DFT results

Formula & Space group & Case & Method & Remark & Result & measured \\
\hline
AlBP2 & R3m & - & GGA-PBEsol & - & lattice constant a 3.507 Å; lattice constant c 17.87 Å; density 2.610 g/cm³; mean distance to the nearest neighbour 2.078 Å; shortest distance from B to its first shell of neighbours 1.966 Å; longest distance from B to its first shell of neighbours 2.113 Å & - \\
kotulskite (PdTe) & P63/mmc & -0.75% biaxial strain in the (0001) plane & GGA-PBEsol & - & resistivity from phonons at 300 K (in the basal plane) 26.18 μΩ cm; resistivity from phonons at 300 K (along c) 16.85 μΩ cm; electron-phonon coupling constant λ 0.637; electrons' mean free path at 300 K 5.597 nm & unstrained PdTe (NiAs-type hexagonal, P63/mmc): resistivity = 61.7 μΩ cm (single crystal, 300 K, four-probe resistivity); unstrained PdTe (P63/mmc): electron–phonon coupling constant = 0.7 (polycrystal, by McMillan's formula, McMillan formula from Tc and a Debye temperature of 200 K) \\
CuAl$_5$ & P2/m & at the lattice parameters of AgAl$_5$ & GGA-PBE & - & calculated band gap 0.00 eV & - \\
wurtzite ZnO & - & under uniaxial strain of +0.75% in the [0001] direction & WC & - & volume 11.9 Å³ per atom & unstrained ZnO (P63mc): volume = 11.90 Å³/atom (293 K, diffraction) \\
Ba & Fm$\bar{3}$m & - & GGA-PBEsol & - & volume 58.3 Å³ per atom & Ba (Im-3m): volume = 63.44 Å³/atom (300 K, diffraction) \\
antifluorite Li$_2$S & Fm$\bar{3}$m & - & GGA-PBEsol & - & mean lattice thermal conductivity at 300 K 13.48 W/(m K); mean lattice thermal conductivity at 300 K with a single isotope of each element 14.06 W/(m K) & - \\
tetragonal PbTiO3 & P4mm & -1% biaxial strain in the (001) plane & SevenNet-l3i5+D3(BJ) (machine-learned potential) & - & energy relative to the unstrained cell 0.663 meV/atom; mean in-plane stress, positive in tension -0.619 GPa & - \\
NiAgAl & I4mm & - & PET-OMat-S (machine-learned potential) & - & shear modulus (Hill average) 42.10 GPa; Young's modulus (Hill average) 113.2 GPa; elastic constant C11 148.2 GPa; elastic constant C12 114.8 GPa; elastic constant C13 105.2 GPa; elastic constant C33 145.1 GPa & - \\
Cs2AgSbCl6 double perovskite & Fm-3m & at 6 GPa & r²SCAN & - & mean electron effective mass 0.36 electron masses & - \\
BN & F$\bar{4}$3m & biaxially strained by +2% in the (111) plane & GW (G₀W₀@PBEsol) & - & calculated smallest direct gap 10.60 eV & BN (hexagonal (layered), P63/mmc): smallest direct gap = 6.42 eV (film, 300 K, photocurrent excitation spectroscopy) \\
CsSnP & P4/nmm & - & GGA-PBEsol & - & elastic constant C13 4.17 GPa; elastic constant C33 36.07 GPa; elastic constant C44 3.95 GPa; Poisson's ratio (Hill average) 0.247; longitudinal speed of sound in a polycrystal 2.333 km/s; transverse speed of sound in a polycrystal 1.352 km/s & - \\
RbN$_3$ & P4/mmm & biaxially strained by +1.5% in the (100) plane & PET-MAD-S 1.6 (machine-learned potential) & - & energy relative to the unstrained cell 1.603 meV/atom; mean in-plane stress, positive in tension 0.819 GPa & - \\
CaRu$_2$P$_2$ & I4/mmm & at the lattice parameters of CaNi$_2$P$_2$ & r²SCAN & - & density of states within about 0.2 eV of the Fermi level 0.284 states/eV per atom; Drude plasma energy (mean over directions) 4.776 eV; Drude plasma energy (in the basal plane) 4.413 eV; Drude plasma energy (along c) 5.428 eV; resistivity times mean free path, ρλ (mean over directions) 14.77 10⁻¹⁶ Ω m²; resistivity times mean free path, ρλ (in the basal plane) 17.25 10⁻¹⁶ Ω m² & - \\
TaNbCN & P3m1 & - & GGA-PBEsol & - & elastic constant C13 195.0 GPa; elastic constant C33 706.9 GPa; elastic constant C44 212.1 GPa; Drude plasma energy (mean over directions) 4.969 eV; Drude plasma energy (in the basal plane) 5.262 eV; Drude plasma energy (along c) 4.323 eV & - \\
hcp Sc & P6$_3$/mmc & under uniaxial strain of -4.5% in the [0001] direction & GGA-PBEsol & - & resistivity times mean free path, ρλ (in the basal plane) 13.48 10⁻¹⁶ Ω m²; resistivity times mean free path, ρλ (along c) 4.868 10⁻¹⁶ Ω m²; energy relative to the unstrained cell 14.97 meV/atom; uniaxial stress, positive in tension -4.585 GPa & - \\
WTaCSi & P3m1 & at the lattice parameters of WMoCSi & r²SCAN & - & density of states within about 0.2 eV of the Fermi level 0.607 states/eV per atom; mean Fermi velocity 2.945 10⁵ m/s; Drude plasma energy (mean over directions) 3.735 eV; Drude plasma energy (in the basal plane) 3.595 eV; Drude plasma energy (along c) 4.001 eV; resistivity times mean free path, ρλ (mean over directions) 11.83 10⁻¹⁶ Ω m² & - \\
Na$_8$S$_3$O & Pm$\bar{3}$m & - & GGA-PBE & - & transverse speed of sound in a polycrystal 2.914 km/s; elastic Debye temperature 348.4 K & - \\
ZrSiO4 & I41/amd & - & GGA-PBE & doubtful & mean electron effective mass 2.76 electron masses & - \\
Na8SO3 & Pm-3m & - & GGA-PBEsol & - & shear modulus (Hill average) 23.43 GPa; Young's modulus (Hill average) 58.94 GPa; highest zone-centre vibration of the computed cell 324.1 cm⁻¹; energy of mixing from Na2O and Na2S in the Fm-3m structure 59.84 meV/atom; Poisson's ratio (Hill average) 0.258; longitudinal speed of sound in a polycrystal 5.666 km/s & - \\
Zn$_3$CdO$_4$ & Pm$\bar{3}$m & - & GGA-PBE & - & elastic Debye temperature 416.5 K & - \\
Sr$_3$CaS$_4$ & Pm$\bar{3}$m & - & GGA-PBEsol & - & hole mass (harmonic mean over directions) 0.487 m_e; shear modulus (Hill average) 36.00 GPa; Young's modulus (Hill average) 88.69 GPa; highest zone-centre vibration of the computed cell 232.9 cm⁻¹; energy of mixing from CaS and SrS in the Fm-3m structure 21.09 meV/atom; Poisson's ratio (Hill average) 0.232 & - \\
Li$_2$CAs$_2$ & I4/mmm & - & GGA-PBEsol & - & volume 26.2 Å³ per atom & - \\
CuPt-ordered In2PAs & R3m & - & PET-OMAD-S (machine-learned potential) & - & elastic constant C44 23.97 GPa; Poisson's ratio (Hill average) 0.296; Vickers hardness (empirical estimate) 4.189 GPa; longitudinal speed of sound in a polycrystal 4.291 km/s; transverse speed of sound in a polycrystal 2.310 km/s; elastic Debye temperature 256.6 K & - \\
TiWC & P3m1 & - & GGA-PBE & - & volume 12.6 Å³ per atom & - \\
hcp Re & P6$_3$/mmc & - & GGA-PBEsol & - & lattice constant a 2.751 Å; lattice constant c 4.443 Å; density 21.24 g/cm³; mean distance to the nearest neighbour 2.731 Å; shortest distance from Re to its first shell of neighbours 2.731 Å; longest distance from Re to its first shell of neighbours 2.751 Å & a = 2.761, c = 4.458 Å (hcp, 293 K), density = 21.02 g/cm³ (given as specific gravity) \\
BeZnS2 & P3m1 & +2% uniaxial strain along [0001] & GGA-PBEsol & - & lowest optical phonon at the zone centre (negative if imaginary) 109.7 cm⁻¹; mean lattice thermal conductivity at 300 K 29.79 W/(m K); lattice thermal conductivity across the c axis at 300 K 31.94 W/(m K); lattice thermal conductivity along the c axis at 300 K 25.48 W/(m K); mean lattice thermal conductivity at 300 K with a single isotope of each element 32.02 W/(m K) & - \\
rock-salt BaSe & - & biaxially strained by +1% in the (001) plane & GGA-PBEsol & - & bulk modulus 37 GPa & unstrained BaSe (rock-salt, Fm-3m): bulk modulus = 36 GPa \\
InAlP$_2$ & P$\bar{4}$m2 & at the lattice parameters of GaAlP$_2$ & LDA & - & mean electron effective mass 0.31 electron masses & - \\
Cs$_3$RbPd$_2$C$_4$ & Cm & - & GGA-PBEsol & - & volume 27.8 Å³ per atom & - \\
TiHfCAs & P3m1 & - & r²SCAN & - & density of states within about 0.2 eV of the Fermi level 0.677 states/eV per atom; mean Fermi velocity 2.841 10⁵ m/s; Drude plasma energy (mean over directions) 3.551 eV; Drude plasma energy (in the basal plane) 4.050 eV; Drude plasma energy (along c) 2.244 eV; resistivity times mean free path, ρλ (mean over directions) 13.35 10⁻¹⁶ Ω m² & - \\
AlB2-type VB$_2$ & P6/mmm & +6.75% shear, axes [0001] and [11$\bar{2}$0] & GGA-PBEsol & - & mean distance to the nearest neighbour 1.885 Å; shortest distance from V to its first shell of neighbours 2.213 Å; longest distance from V to its first shell of neighbours 2.345 Å & - \\
AlCu$_3$ & P$\bar{6}$m2 & - & r²SCAN & - & resistivity times mean free path, ρλ (in the basal plane) 11.36 10⁻¹⁶ Ω m²; resistivity times mean free path, ρλ (along c) 9.949 10⁻¹⁶ Ω m² & - \\